Simulation summary

Within DFT (PBEsol), FeOsBi2I2 [P2/m, no. 10] (+1.5% biaxial strain in the (100) plane) is found to have an average volume per atom of 24.2 Å^3/atom. K2Zn6O7 [P42/mnm, no. 136] (-0.75% biaxial strain in the (100) plane) was studied in DFT (PBEsol) (remark: doubtful: the cell's symmetry or starting geometry may have kept it from a lower structure), where its CBM effective mass equals 0.23 mₑ. Experiment gives Sb (R-3m) a shear modulus of 19 GPa and a Young's modulus of 77.9 GPa (as-cast). Sb [Pm-3m] was studied in r2SCAN meta-GGA, where its mean Fermi velocity ⟨vF⟩ equals 16.62 10⁵ m/s, its Voigt–Reuss–Hill shear modulus equals 27.30 GPa, its E_VRH equals 71.64 GPa, its stiffness matrix element C11 equals 153.3 GPa, its stiffness matrix element C12 equals 18.72 GPa and its stiffness matrix element C44 equals 13.35 GPa. Within PBE+D3, MgZnSbI [P3m1, no. 156] is found to have a formation energy of -0.31 eV/atom. As measured, FeCl2 (R-3m) has a saturation moment per atom of 1.467 μB (single crystal, in a saturating field, 4.2 K, saturation magnetisation above the metamagnetic transition). FeCl2 [R-3m] was studied in vdW-DF2, where its total magnetic moment per atom equals 1.33 Bohr magnetons per atom. Within r2SCAN meta-GGA, Sr2TiNbO6 [P4/mmm, no. 123] (+1.6% biaxial strain in the (100) plane, other dimensions held) is found to have an electronic density of states near the Fermi level (within about 0.2 eV) of 0.215 states/eV per atom. Ag5NiSn2 [Pmm2, no. 25] (+0.8% uniaxial strain along [001]) was studied in DFT-LDA, where its electronic density of states near the Fermi level (within about 0.2 eV) equals 0.330 states/eV per atom, its elastic strain energy equals 0.344 meV/atom and its uniaxial tensile stress (negative in compression) equals 0.711 GPa. ordered Ga0.5Al0.5 [Cmmm, no. 65] was studied in DFT-LDA, where its formation energy equals 0.07 eV/atom. Within DFT (PBEsol), Nb3Mo3Al2 [R32, no. 155] is found to have an electronic density of states near the Fermi level (within about 0.2 eV) of 0.940 states/eV per atom. InLiO [P4/mmm] was studied in MACE-MPA-0 (machine-learned potential), where its average volume per atom equals 13.6 Å^3/atom. WTi2V2C5 [R3m] (+0.8% biaxial strain in the (0001) plane) was studied in DFT (PBEsol), where its calculated band gap Eg equals 0.00 eV. A sheet of BiTeI was studied in HSE03, where its calculated band gap Eg equals 1.97 eV.